Simulation summary

PET-MAD-S 1.6 (machine-learned potential) run on Al3NPAs (Imm2, No. 44), at 10 GPa finished: average lattice thermal conductivity at 300 K = 37.16 W/m-K, directionally averaged lattice thermal conductivity at 300 K without isotope scattering = 37.16 W/m-K
PET-MAD-S 1.6 (machine-learned potential) run on GaAlB3N5 (R3m, No. 160), at 20 GPa finished: average lattice thermal conductivity at 300 K = 101.0 W/m-K, κph(300 K) perpendicular to the c axis = 132.2 W/m-K, directionally averaged lattice thermal conductivity at 300 K without isotope scattering = 111.1 W/m-K
DFT (r2SCAN) run on wurtzite ZnTe (P6_3mc, No. 186) finished: average lattice thermal conductivity at 300 K = 17.16 W/m-K, κph(300 K) perpendicular to the c axis = 16.91 W/m-K, κph ∥ c at 300 K = 17.64 W/m-K, directionally averaged lattice thermal conductivity at 300 K without isotope scattering = 17.80 W/m-K [lab value: ZnTe (F-43m): thermal conductivity = 0.18 W/(cm K) (300 K, lattice part), thermal conductivity = 18 W/(m K) (300 K); ZnTe (cubic, F-43m): thermal conductivity = 0.18 W/(cm K) (300 K)]
PET-MAD-S 1.6 (machine-learned potential) run on normal spinel MgAl2O4, +0.8% strain applied along the [110] axis finished: average lattice thermal conductivity at 300 K = 32.16 W/m-K, directionally averaged lattice thermal conductivity at 300 K without isotope scattering = 32.57 W/m-K [lab value: unstrained MgAl2O4 (spinel, Fd-3m): thermal conductivity = 0.15 W/(cm K) (single crystal, 298 K)]